Computed values

Compound, Symmetry, System, Functional, Remark, Result, measured
TiW, Pm3̄m, +0.5% equibiaxial strain in (001), PW91, -, DOS near E_F (about ±0.2 eV) 1.703 states/eV per atom; Fermi velocity averaged over the Fermi surface 4.386 10⁵ m/s; strain energy per atom 0.409 meV per atom; average of the two in-plane principal stresses (tension taken as positive) 0.798 GPa, -
Mo₃Ag, Pm3̄m, -, r2SCAN meta-GGA, -, atomic volume 15.8 Å3/atom, -
ScAlO3, R3c, -, rigid-ion Morse (force field), -, atomic volume 10.0 Å3/atom, "ScAlO3 (Pnma): volume = 9.30 Å³/atom (283 K, diffraction)"
AuCrS₂, P3̄m1, -, DFT (PBE), -, D_calc 7.498 g cm⁻³; nearest-neighbor distance averaged over all atoms 2.520 Å; length of lattice vector a 3.610 Å; average of the 6 shortest interatomic distances from the S site 2.598 Å, -
MgCu₇S₆Se₂, P3m1, -, DFT (PBEsol), -, DOS near E_F (about ±0.4 eV) 0.712 states/eV per atom, -
Sn₃Al, P4/mmm, -, PET-OMAD-S (machine-learned potential), without LO-TO splitting, highest phonon wavenumber at q = 0 (without LO–TO splitting) 189 cm-1, -
rock-salt yttrium mononitride, -, "+1.6% strain along the [110] axis, no transverse cell relaxation", PET-OMat-S+D3(BJ) (machine-learned potential), -, frequency of the lowest Γ-point optical mode (negative values denote imaginary frequencies) 156.7 cm-1, -
ordered W₀.₇₅Mo₀.₂₅O₃, P4mm, -, vdW-DF-C09, -, enthalpy of formation -2.32 eV atom⁻¹, -